DFT results

## MnFePd [I4mm, #107], +2.4% [001]/[100] shear strain
GGA-PBE results
calculated band-gap energy: 0.00 eV

## IrPtSi4 [R-3m], at 2 GPa
RPBE results
calculated band-gap energy: 0.00 eV

## 3R-GaSe, (0001) plane strained biaxially by +1%
HSEsol results
remark: doubtful: the step to a band edge, which was taken from another method's bands, may not hold here
calculated band-gap energy: 1.16 eV
expt.: unstrained GaSe (R3m): band gap 2.1 eV (Photoluminescence)

## AlB2N3 [P63mc, #186], (0001) plane strained biaxially by +1%
HSE06@PBE results
calculated band-gap energy: 5.31 eV

## L10 PtPd [P4/mmm, #123], under biaxial strain of +1.5% in the (001) plane, other dimensions fixed
PBE+SOC results
calculated band-gap energy: 0.00 eV

## Si3GeSn2 [Imm2], -2% biaxial strain in the (001) plane
GGA-PBE results
calculated band-gap energy: 0.00 eV

## Ga5AlAs6 [Cm], +1.6% uniaxial strain along [001]
PBE0@PBE results
calculated band-gap energy: 1.75 eV

## ZrSnTe4, nanosheet, biaxial in-plane strain ε = +1.6%
GGA-PBEsol results
calculated band-gap energy: 0.00 eV

## MgZnO2 [P3m1, #156], (0001) plane strained biaxially by +1%
GGA-PBEsol results
calculated band-gap energy: 1.39 eV
expt.: Mg0.5Zn0.5O (alloy): band gap 4.5 eV (film)

## Cu2ClI [R-3m]
DFT-LDA results
calculated band-gap energy: 0.00 eV

## InGaSSe, sheet
DFT-LDA results
calculated band-gap energy: 1.34 eV

## Co2GeS2Se [P21, #4], (010) plane strained biaxially by +1.2%
DFT-LDA results
remark: doubtful: the gap is so narrow that the bands may be crossed or inverted
calculated band-gap energy: 0.06 eV